Simulation summary

LaCuAs2 in R-3m by DFT-HSE06 -> theoretical energy band gap 0.00 eV
coesite (SiO$_2$), (100)-plane biaxial strain: +2.4% by LMBJ -> theoretical energy band gap 8.19 eV; vs measured: unstrained SiO2 (phase not stated): band gap = 8.8 eV
ordered Sn$_{0.2}$Si$_{0.8}$C in #160 by AM05 -> theoretical energy band gap 0.34 eV
K2MgHfTe4 in I-42m by B3PW91 -> theoretical energy band gap 3.02 eV
ordered In$_{0.5}$Ga$_{1.5}$Sb in #164 by DFT-HSE06 -> theoretical energy band gap 0.00 eV
ordered Ta$_{0.8}$Nb$_{0.2}$W in #123 by WC -> theoretical energy band gap 0.00 eV
yttrium hafnium niobium oxide (YHf$_2$NbO$_8$) in #82 by DFT-PBEsol -> theoretical energy band gap 3.38 eV
VIr2Zn in P4/mmm, at 8 GPa by DFT-HSE06 -> theoretical energy band gap 0.00 eV
Mg-Rh-Cu-Zn compound MgRhCuZn in #47 by DFT-HSE06 -> theoretical energy band gap 0.00 eV
tin lead silicide (Sn$_3$Pb$_3$Si$_2$) in #156, (0001)-plane biaxial strain: +1% by DFT-PBEsol -> theoretical energy band gap 0.00 eV
ordered Mg$_{0.25}$Zn$_{0.75}$O in #115, (001)-plane biaxial strain: +3% by TPSS -> theoretical energy band gap 1.18 eV; vs measured: Mg0.25Zn0.75O (alloy, P63mc): band gap = 3.83 eV (film, optical absorption)
PdTeO$_3$ in #11, (001)-plane biaxial strain: +1% by DD-r2SCANH -> theoretical energy band gap 2.42 eV
Y$_2$CoNiB$_2$N$_2$ in #115 by DFT-r2SCAN -> theoretical energy band gap 0.00 eV
potassium silver fluoride (KAgF$_6$) in #166, at a pressure of 3 GPa by DFT-HSE06 -> theoretical energy band gap 3.31 eV
K-Mg-Bi compound KMgBi in #129 by DFT-HSE06 -> theoretical energy band gap 0.97 eV; vs measured: band gap = 0.02 eV (single crystal, 5.2 K, scanning tunnelling spectroscopy)
Nb4Pt in Fmmm by r2SCAN+SOC -> theoretical energy band gap 0.00 eV
TaCo2Ru in P4/mmm by DFT-r2SCAN -> theoretical energy band gap 0.00 eV
Nb-Mo compound Nb$_2$Mo$_3$ in #166, at a pressure of 4 GPa by DFT-r2SCAN -> theoretical energy band gap 0.00 eV
Ti-Mo compound Ti$_2$Mo in #69, in the unit cell of V$_2$Mo by DFT-r2SCAN -> theoretical energy band gap 0.00 eV
Ru-Ni compound Ru$_2$Ni in #164, (0001)-plane biaxial strain: +0.8% by DFT-HSE06 -> theoretical energy band gap 0.00 eV
Cs$_2$H$_2$FCl$_3$ in #42 by evGW0@r2SCAN -> theoretical energy band gap 8.19 eV
Li-Nb-Pt-Cd compound LiNbPtCd in #216, in the unit cell of LiNbPtZn by LC-ωPBE -> theoretical energy band gap 5.34 eV
ordered MgLaCuSi$_{1.5}$Ge$_{0.5}$ in #5, in the unit cell of Mg$_2$La$_2$Ag$_2$Si$_3$Ge by DFT-HSE06 -> theoretical energy band gap 0.00 eV
Cu$_2$ZnGeTe$_3$S in #8, uniaxial strain ε = +1.2% along [010] by r2SCAN+rVV10 -> theoretical energy band gap 0.00 eV
ordered NbW$_{0.25}$Mo$_{0.75}$ in #123 by DFT-PBEsol -> theoretical energy band gap 0.00 eV
ordered GeS$_{0.2}$Se$_{0.6}$Te$_{0.2}$ in #160 by DFT-HSE06 -> theoretical energy band gap 0.66 eV
Bi$_2$O$_2$S in #58, uniaxial strain ε = +1% along [001] by DFT-r2SCAN -> theoretical energy band gap 1.22 eV
barium lanthanum nickel phosphide (BaLaNi$_2$P$_2$) in #164, in the unit cell of BaLaNi$_2$As$_2$ by AM05 -> theoretical energy band gap 0.00 eV
Rh-Al compound Rh$_3$Al$_5$ in #35 by DFT-HSE06 -> theoretical energy band gap 0.00 eV
Pb$_2$Fe$_2$OS$_2$F$_2$ in #139 by HISS (remark: doubtful) -> theoretical energy band gap 2.48 eV
CuAgHgSnS4 in I-4 by DFT-HSE06 -> theoretical energy band gap 0.87 eV
rhombohedral GeTe, biaxially strained by -2.4% in the (10$\bar{1}$0) plane, cell otherwise fixed by mBEEF -> theoretical energy band gap 0.00 eV; vs measured: unstrained GeTe (R3m): optical gap = 0.8 eV (crystalline, approximate absorption edge, probably Burstein-shifted above the true gap)